trigonal ordered AlSe<sub>0.75</sub>S<sub>0.25</sub> in P3m1 / PBE / calculated widest gap in the density of states around E<sub>F</sub> 1.146 eV / calculated E<sub>LUMO</sub> − E<sub>HOMO</sub> 1.146 eV
trigonal Co<sub>3</sub>Ti<sub>3</sub>Ge<sub>2</sub>Si in P3 / r2SCAN / a-axis length 6.056 angstrom / cell length c 3.750 angstrom
cubic Cu in Fm-3m, Al<sub>Cu</sub>, 1 in every 27 substituted / PET-OMAD-S (machine-learned potential) / ΔE<sub>sub</sub> -0.68 eV
(10-10) NiAs-type MgTe surface, 14.5 Å slab / r2SCAN / surface energy γ 0.48 J/m^2
CuTiGe in Cmcm, (100) surface, 7.5 Å film / PBE / electronic density of states near the Fermi level (within about 0.2 eV) 0.833 states/eV per atom
hexagonal WO<sub>2</sub> (tungsten oxide) in P6<sub>3</sub>/mmc, two-dimensional structure, 4-layer slab / PBE0@PBE / electron affinity (EA) 4.33 eV
monoclinic InBi<sub>2</sub>SbTe<sub>3</sub>Se<sub>3</sub> in Cm, two-dimensional structure, 1L nanosheet / HSE06@PBE (remark: doubtful) / E<sub>vac</sub> − E<sub>VBM</sub> 5.65 eV
orthorhombic Y<sub>4</sub>HfZrO<sub>10</sub> (yttrium hafnium zirconium oxide) in Amm2, Ca<sub>Y</sub> (site 1 of 2), 1 in every 8 substituted / PBE / a-axis length 10.90 angstrom / unit-cell parameter b 4.132 angstrom / cell length c 11.25 angstrom / average distance from the dopant site to its 6 nearest neighbors 2.353 angstrom / atomic volume change ΔΩ/Ω<sub>0</sub> 0.485 %
(001) B1 AgCl surface, 11.1 Å slab / PBE0@PBE / calculated band gap 3.36 eV; vs expt.: bulk AgCl (Fm-3m): band gap 3.25 eV
tetragonal ordered Ta<sub>0.5</sub>Nb<sub>0.5</sub>C in P4/mmm / optB88-vdW (remark: doubtful: it includes the strain energy of another functional's geometry) / E<sub>f</sub> -0.71 eV atom⁻¹
hexagonal TaPbSe<sub>2</sub> (tantalum lead selenide) in P-6m2, (11-20)-oriented surface, 5.2 Å slab / PBE / mean distance to the closest neighbouring atom 2.675 angstrom / film thickness t from the outermost nuclear positions 3.889 angstrom / separation of the closest pair of atoms 2.502 angstrom
monoclinic ordered In<sub>0.5</sub>Ga<sub>0.5</sub>Se in Cm / PBE+D3(BJ) / E<sub>f</sub> -0.52 eV atom⁻¹
TiVO4 in Pc / r2SCAN (remark: doubtful: it includes the strain energy of another functional's geometry) / E<sub>f</sub> -2.94 eV atom⁻¹
(11-20) P2-CoNaO<sub>2</sub> surface in P6<sub>3</sub>/mmc, 7.3 Å slab / PBE / mean distance to the closest neighbouring atom 1.973 angstrom / film thickness t from the outermost nuclear positions 6.834 angstrom / separation of the closest pair of atoms 1.834 angstrom
Sc4Ir7Si6 in Im-3m / r2SCAN / a-axis length 8.023 angstrom
monoclinic InAl<sub>2</sub>N<sub>3</sub> (indium aluminum nitride) in Cm, neutral V<sub>Al</sub> (site 2 of 4), relative to the pure elements, supercell of 36 atoms / PBEsol (remark: doubtful: it includes the strain energy of another functional's geometry) / E<sub>form</sub> 9.25 eV